DFT results

Compound & Symmetry & System & Method & Remark & Result & measured \\
\hline
alpha-NaOH & - & -1.5% uniaxial strain along [100] & HSEsol & - & computed smallest direct gap 4.449 eV & - \\
hexagonal Ge1 Si1 & P6̄m2 & +2.4% biaxial strain in the (10-10) plane & DFT (LDA) & - & lowest optical phonon at the zone centre (negative if imaginary) 56.72 cm⁻¹ & - \\
orthorhombic Mo1 Nb1 Re1 S8 W1 & Pmm2 & - & r2SCAN+D3(BJ) & - & volume 17.9 Å³/atom & - \\
trigonal Al1 As2 Ga2 Sb1 & P3m1 & +1.5% uniaxial strain along [11-20] & mBJ & - & computed smallest direct gap 0.516 eV & - \\
trigonal Ba3 O9 Sr1 Ta2 & P3̄m1 & -4.5% biaxial strain in the (0001) plane & DFT-PBEsol & - & computed band gap 3.19 eV & - \\
orthorhombic Mo1 N2 Ru1 & Cmc2₁ & - & DFT-PBEsol & - & density of states within about 0.4 eV of the Fermi level 0.615 states/eV per atom & - \\
chlorargyrite (AgCl) & - & +1.6% uniaxial strain along [001], other dimensions held & DFT-PBE & without LO-TO splitting & top optical phonon 92 cm-1 & unstrained AgCl (Fm-3m): highest zone-centre phonon 105 cm⁻¹ (290 K, far-infrared reflection) \\
MnZnS2 & Cm & - & LAK & - & largest spin moment on one atom 4.269 μB & - \\